Calculated properties

BiMg$_{2}$VO$_{6}$ (#62) by HSEsol → formation energy -2.38 eV per atom
chrysoberyl (BeAl$_{2}$O$_{4}$) by AM05 → lattice constant a 9.432 Å, lattice constant b 5.490 Å, lattice constant c 4.438 Å; vs measured: a = 9.402, b = 5.475, c = 4.426 Å (diffraction, on the paper's own axes)
CdIn$_{2}$S$_{4}$ (#227) by BEEF-vdW → lattice constant a 11.067 Å; vs measured: a = 10.819 Å (spinel)
body-centered orthorhombic BeH$_{2}$ by vdW-DF2, Reuss's bound, as under hydrostatic pressure → bulk modulus 23 GPa
vacancy-ordered double perovskite Cs$_{2}$TeBr$_{6}$ (#225) by PBE+D3 → volume 36.7 Å³ per atom; vs measured: volume 35.71 Å³/atom (diffraction)
K$_{2}$Mo$_{2}$O$_{7}$ (#2) by B3LYP → volume 17.1 Å³ per atom; vs measured: volume 15.79 Å³/atom (diffraction)
rutile TiO2 (P42/mnm) by vdW-DF-cx → elastic constant C33 491 GPa, elastic constant C44 120 GPa, elastic constant C66 229 GPa; vs measured: C33 484 GPa (rutile, single crystal, 293 K), C44 125 GPa (rutile, single crystal, 293 K), C66 194 GPa (rutile, single crystal, 293 K)
AuCl$_{3}$ (#14) by revTPSS (remark: it relaxed far from the starting structure) → volume 39.3 Å³ per atom; vs measured: volume 26.81 Å³/atom (diffraction)